DFT results

With r²SCAN, we obtain for a neutral Se vacancy defect (next to 1 Mg, 3 Na and 2 Zr) in Na₂MgZrSe₄ in P2/m (32-atom supercell) a calculated widest gap near the Fermi level of 1.397 eV and a calculated gap between filled and empty levels of 0.348 eV.

Calculations on a Bi dopant on an In site in thortveitite-type In₂Si₂O₇ (site fraction 1/6) with r2SCAN+rVV10 yield a calculated widest gap near the Fermi level of 3.561 eV and a calculated gap between filled and empty levels of 3.561 eV.

With HSE06, we obtain for Ba₃LaRu₂O₉ in P6₃/mmc a calculated widest gap near the Fermi level of 1.435 eV, a calculated gap between filled and empty levels of 0.000 eV and a largest spin moment on one atom of 1.055 μB. Experiment gives it an ordered moment of 1.3 μB (6-layer polytype, for Ru, 1.5 K, neutron powder diffraction).

With PBEsol, we obtain for a Ti dopant on a Hf site (site 2 of 2) in ordered Sr₀.₇₅Ca₀.₂₅HfO₃ in Pm (site fraction 1/8) a calculated widest gap near the Fermi level of 3.261 eV and a calculated gap between filled and empty levels of 3.261 eV.

Calculations on Te₄O₉ in R-3 with SOGGA11 yield a calculated widest gap near the Fermi level of 2.807 eV and a calculated gap between filled and empty levels of 2.807 eV.

Calculations on a Fe dopant on a Hg site in wurtzite-stannite Cu₂HgSiS₄ (site fraction 1/4) with HISS yield a calculated widest gap near the Fermi level of 2.476 eV, a calculated gap between filled and empty levels of 2.476 eV, a net spin moment of the cell of 4 μB and a largest spin moment on one atom of 3.608 μB.

Calculations on a neutral In-on-Cr antisite in AuInCr4S8 in F-43m (28-atom cell) with HISS yield a calculated widest gap near the Fermi level of 1.363 eV, a calculated gap between filled and empty levels of 1.363 eV, a net spin moment of the cell of 21 μB and a largest spin moment on one atom of 3.008 μB.

With HSE06, we obtain for ordered Cd₀.₈₇₅Zn₀.₁₂₅Se in Cm a calculated widest gap near the Fermi level of 1.576 eV and a calculated gap between filled and empty levels of 1.576 eV.

Calculations on a Ta dopant on an Ag site in tetragonal AgInSe₂ (site fraction 1/8) with HSE06 (remark: doubtful: the moment doesn't fit the electron count, so bands are partly filled on this k-mesh) yield a calculated widest gap near the Fermi level of 0.563 eV, a calculated gap between filled and empty levels of 0.000 eV, a net spin moment of the cell of 1.25 μB and a largest spin moment on one atom of 0.656 μB. Experimentally, undoped AgInSe2 (chalcopyrite, I-42d) has a band gap of 1.24 eV.

With AM05, we obtain for a Sb dopant on a Se site in K₂HgSeTe in P2₁/m (site fraction 1/6) a calculated widest gap near the Fermi level of 0.420 eV and a calculated gap between filled and empty levels of 0.420 eV.

Calculations on a neutral Li interstitial in CsYCdBr6 in P312 (27-atom cell) with optPBE-vdW (remark: doubtful: the cell's symmetry or starting geometry may have kept it from a lower structure) yield a calculated widest gap near the Fermi level of 3.266 eV and a calculated gap between filled and empty levels of 0.000 eV.

With DSH, we obtain for WO₃ in P-42₁m a calculated widest gap near the Fermi level of 3.287 eV and a calculated gap between filled and empty levels of 3.287 eV. Experiment gives WO3 (γ, monoclinic I) a band gap of 2.6 eV (298 K).